At the PBEsol level, N at the O position (N$_\text{O}$) (site 2 of 3) in TiSi$_3$O$_8$ (Immm) (1 in 24) shows a M$_{tot}$ per cell of 1 Bohr magnetons and a largest local magnetic moment (spin contribution) of 0.525 Bohr magnetons. According to PBE, a (010) slab of fergusonite NbYO$_4$ (10.9 Å film) has a calculated band-gap energy of 3.4 eV. Experimentally, bulk NbYO4 (C2/c) has a band gap of 4.4 eV (transmittance). At the PBE level, a (010) slab of In$_3$PAsSb (Cm) (6.6 Å film) shows an EA of 4.4 eV. At the PBE level, a neutral missing In atom (v$_\text{In}$) in AlInPAs (R3m) (28-atom cell) shows an average nearest-neighbor outward relaxation at the defect site of -0.362 Å and a maximum host-atom displacement of 0.537 Å. At the PBE level, a (11$\bar{2}$0) slab of GaCuAsBr (R3m) (8.1 Å film) shows a nearest-neighbor distance averaged over all atoms of 2.372 Å, a distance between the top and bottom atomic planes of the slab of 6.843 Å and a closest atom–atom distance of 2.308 Å. At the PBE+D2 level, an ultrathin sheet of SnCuO$_2$ (P4mm) (3 layers) (remark: doubtful) shows a mean density of states in a window of roughly ±0.2 eV centred on E$_F$ of 0.336 states/eV per atom. According to PBE, a (11$\bar{2}$0) slab of L11 CuNi (R$\bar{3}$m) (4.9 Å film) has a calculated band-gap energy of 0.0 eV. According to LDA, the (11-20) surface of MgZn4S5 (R3m) (3.8 Å film) has a γ$_{surf}$ of 0.5 J/m^2. At the PBE level, Sn substituting for Sb in CrSb2 (Pnnm) (1 in 16) (remark: not the ground state) shows an energy of substitution of 0.3 eV. According to PBE, the (010) surface of Ta2VCN2 (Amm2) (9.0 Å film) has a mean density of states in a window of roughly ±0.2 eV centred on E$_F$ of 0.787 states/eV per atom. At the PBEsol level, a neutral missing Sr atom (v$_\text{Sr}$) (8-fold site) in GaSr$_3$P$_3$ (Cmce) (28-atom cell) shows an average nearest-neighbor outward relaxation at the defect site of -0.002 Å and a maximum host-atom displacement of 0.289 Å. At the PET-OMat-S (machine-learned potential) level, the (100) surface of BaPb (Cmcm) (5.3 Å film) shows a γ$_{surf}$ of 0.4 J/m^2. At the PBE level, a (110) slab of CoPtFeMn (P4mm) (8.2 Å film) (remark: doubtful) shows a mean density of states in a window of roughly ±0.2 eV centred on E$_F$ of 0.593 states/eV per atom. At the PBEsol+D3(BJ) level, a sheet of BaSnF4 (#129) (1 layer) shows an ionization energy of 5.5 eV. According to optB88-vdW, a neutral missing Ge atom (v$_\text{Ge}$) (next to 1 Ge and 3 Si) in ordered Si$_{0.5}$Ge$_{0.5}$ (P$\bar{3}$m1) (under -1.2% of biaxial strain in the (0001) plane, 32-atom cell) (remark: doubtful) has a M$_{tot}$ per cell of 0.148 Bohr magnetons and a largest local magnetic moment (spin contribution) of 0.009 Bohr magnetons. According to r²SCAN+D3(BJ)-ATM, Ta at the Hf position (Ta$_\text{Hf}$) in FeB-type HfSi (Pnma) (1 in 16) (remark: doubtful: it includes the strain energy of another functional's geometry) has an energy of substitution of 0.8 eV. At the r2SCAN level, the (010) surface of PdSeS (Pca21) (11.4 Å film) shows an ionization energy of 4.6 eV. According to PBEsol, a slab model of the (001) surface of NiS (about 14 Å thick, with Te for the outermost S) has a nearest-neighbor distance averaged over all atoms of 2.297 Å, a distance between the outermost atomic planes of 13.56 Å and a nearest-neighbour separation between a substitutional atom and the host film of 2.554 Å. At the MEAM (force field) level, PdCo (Pmmm) (remark: doubtful: it relaxed to a cell whose proportions differ from the given one's by over 8%) shows a volume per atom of 13 A^3/atom. At the PBE level, a (11$\bar{2}$0) slab of NbTaLi$_2$O$_6$ (R$\bar{3}$) (10.4 Å film) (remark: doubtful: the cells may differ in a second way, such as a distortion that only some of them made, so their differences needn't come from the stated change) shows a γ$_{surf}$ of 0.8 J/m^2. According to WC, the neutral O self-interstitial (O$_\text{i}$) in ZrHfSi$_2$O$_8$ (I$\bar{4}$m2) (36-atom cell, from the pure elements) (remark: doubtful: it includes the strain energy of another functional's geometry) has an E$_f$ of 2.0 eV. At the PBEsol level, a (010) slab of Y$_5$Gd (Amm2) (3.6 Å film) shows a mean density of states in a window of roughly ±0.2 eV centred on E$_F$ of 2.884 states/eV per atom, a spin polarisation of the electronic states near the Fermi level of -48.17 % and a largest local magnetic moment (spin contribution) of 7.329 Bohr magnetons. At the HSE03 level, an ultrathin sheet of Sb$_2$S$_3$ shows a calculated band-gap energy of 1.8 eV. According to EAM (force field), a (110) slab of PdPt (I4$_1$/amd) (9.8 Å film) has a γ$_{surf}$ of 2.2 J/m^2. At the HSE06@PBE level, Li$_5$PCl$_2$ (P2/m) shows a calculated widest gap in the density of states around E$_F$ of 2.390 eV and a calculated gap between the highest occupied and lowest unoccupied levels of 2.390 eV. At the PBE level, ordered LiCl$_{0.6}$Br$_{0.4}$ (R$\bar{3}$m) shows a calculated smallest valence-to-conduction band gap at the same k-point of 5.441 eV. At the PET-OMAD-S (machine-learned potential) level, Ge at the Si position (Ge$_\text{Si}$) (site 2 of 2) in Pd$_2$Si (P31m) (1 in 9) shows an energy of substitution of 0.8 eV. According to WC, neutral Al on the Cu site (Al$_\text{Cu}$) in AlCuTi$_2$ (Pmmm) (32-atom cell, from the pure elements) (remark: doubtful: it includes the strain energy of another functional's geometry) has an E$_f$ of -0.7 eV. According to PET-MAD-S 1.6 (machine-learned potential), AlGaBi$_2$Sb$_4$ (I$\bar{4}$2m) has an E$_f$ of 0.1 eV atom⁻¹. At the PBEsol level, Tl$_5$CdLi$_6$ (P3m1) shows a mean density of states in a window of roughly ±0.4 eV centred on E$_F$ of 0.334 states/eV per atom. At the LDA level, a (111) slab of diamond-cubic Ge (6.6 Å film, hydrogen-capped) shows an EA of 3.3 eV. At the PBE level, delafossite CoPdO$_2$ (R$\bar{3}$m) shows a volume per atom of 11 A^3/atom.